Simulation summary

β-TiAl2O5 (Cmcm) | DFT (PBEsol) | volume 10.2 Å³ per atom
BaGa2PbO6 (R-3) | HSE06 hybrid DFT | volume 15.5 Å³ per atom
Nb2PbO6 (Pmma) | GAM | volume 14.7 Å³ per atom [expt.: Nb2PbO6 (R3m): volume = 13.62 Å³/atom (diffraction)]
double perovskite TaLa2NaO6, -1% (001) biaxial strain | HSE06 hybrid DFT | volume 13.8 Å³ per atom